DFT results

compound, symmetry, case, experiment, method, atomic volume [Å3/atom]
InN, P63/mmc, -, InN (P63mc): volume = 15.39 Å³/atom (diffraction), GFN1-xTB (tight binding), 15.2
hexagonal LiNa₂H₆, P6̄2m, -, -, PBEsol, 9.7
monoclinic HfTi₂NbN₄, P2/m, at 12 GPa, -, PBEsol, 9.8
hexagonal Au₂In, P6₃/mmc, -, -, PBE, 19.6
La4Al3FeO12, Im-3m, -, -, r²SCAN, 10.9
AuCu3-type YIn₃, Pm3̄m, -, volume = 24.33 Å³/atom (diffraction), PBEsol, 23.6
Heusler MnFe₂Si, -, +1% uniaxial strain along [111], unstrained MnFe2Si (Fm-3m): volume = 10.92 Å³/atom (diffraction), PET-OMat-S (machine-learned potential), 10.9
tetragonal TiMoRu₃Ir₃, P4mm, -, -, r²SCAN, 14.3